DFT results

Within DFT-PBEsol, the (110) surface of zinc-blende CdS in F-43m (8.3 Å film) is found to have a VBM depth below vacuum of 6.00 eV. As measured, CdS (phase not stated) has an ionisation energy of 6.7 eV (single crystal, (110) face, 1x1 surface).
The (110) surface of rutile GeO2 in P42/mnm (15.7 Å film) was studied in DFT-PBEsol, where its VBM depth below vacuum equals 7.81 eV.
Within HSE03, the (010) surface of SnGe2Te3 in Cm (4.2 Å film) is found to have a VBM depth below vacuum of 4.52 eV.
an orthorhombic Cd3 Se1 Te2(010) slab in Imm2 (20.2 Å thick) was studied in HSE06@PBE, where its VBM depth below vacuum equals 5.73 eV.
Within DFT-HSE06, a trigonal Al1 B1 N2(11-20) slab in P3m1 (4.3 Å thick) is found to have a VBM depth below vacuum of 5.72 eV.
a chalcopyrite silver indium ditelluride(110) slab (9.0 Å thick) was studied in HSE06@PBE, where its VBM depth below vacuum equals 5.52 eV.
Within HSE06@PBE, a tetragonal lithium calcium germanate(100) slab in I-42m (5.1 Å thick) is found to have a VBM depth below vacuum of 8.27 eV.
a zinc blende titanium(IV) carbide(110) slab in F-43m (8.3 Å thick) was studied in DFT-HSE06 (remark: doubtful: the step to a band edge, which was taken from another method's bands, may not hold here), where its VBM depth below vacuum equals 3.81 eV.
Within DFT-PBEsol, an orthorhombic La1 O1 S1(110) slab in Cmce (13.4 Å thick) is found to have a VBM depth below vacuum of 3.39 eV.
Neutral antisite Se on the Te sublattice (Se_Te) (next to 1 Bi and 2 Sb) in a sheet of Bi2 Sb2 Se1 Te5 (20 atoms per supercell) was studied in DFT-PBE (remark: doubtful), where its VBM depth below vacuum equals 5.29 eV.
a gallium monophosphide(110) slab (9.6 Å thick) was studied in PBE+D4, where its VBM depth below vacuum equals 5.32 eV. Experimentally, it has an ionisation energy of 6.01 eV ((110) face).
A sheet of I3 In2 Tl1 was studied in DFT (LDA), where its VBM depth below vacuum equals 4.89 eV.
Within DFT (LDA), a sheet of tungsten(IV) sulfide is found to have a VBM depth below vacuum of 5.95 eV.
a monoclinic lithium metaborate(010) slab (8.7 Å thick) was studied in DFT-r2SCAN, where its VBM depth below vacuum equals 6.73 eV.
A (10-10) film of cadmium(II) selenide (approx. thickness 8 Å, S instead of the outermost Se) was studied in SCAN, where its VBM depth below vacuum equals 6.23 eV.
Within HSE06@PBE, a sheet of Ge2SSe in Pmc21 (2 layers) (remark: doubtful) is found to have a VBM depth below vacuum of 4.90 eV. Experiment gives Ge2SSe (alloy, Pnma) an ionisation energy of 5.6 eV (XPS).
Within HSE06@PBE, the (11-20) surface of GaAl2P3 in P3m1 (3.8 Å film) is found to have a VBM depth below vacuum of 6.36 eV.
a tetragonal silicon(IV) sulfide(110) slab (11.4 Å thick) was studied in MS2, where its VBM depth below vacuum equals 6.96 eV.
Within DFT-PBEsol, an orthorhombic lead zirconate titanate 50/50(010) slab in Amm2 (12.0 Å thick) is found to have a VBM depth below vacuum of 5.49 eV.
a monoclinic barium selenite(010) slab in P21/m (11.3 Å thick) was studied in DFT-PBE, where its VBM depth below vacuum equals 6.09 eV.
A sheet of gray As in R-3m (2 layers) was studied in DFT-HSE06, where its VBM depth below vacuum equals 4.48 eV.
A sheet of rhombohedral S2 Se4 Sn3 in R3 (thickness of 2 layers) was studied in PBE+D3(BJ) (remark: doubtful), where its VBM depth below vacuum equals 6.23 eV.
The (001) surface of Sc2AlN3 in Immm (9.2 Å film) was studied in DFT-PBEsol, where its VBM depth below vacuum equals 3.31 eV.
a trigonal Mg2 S3 Se3 Sn1 Zn3(10-10) slab in P31m (18.1 Å thick) was studied in DFT-PBE, where its VBM depth below vacuum equals 4.82 eV.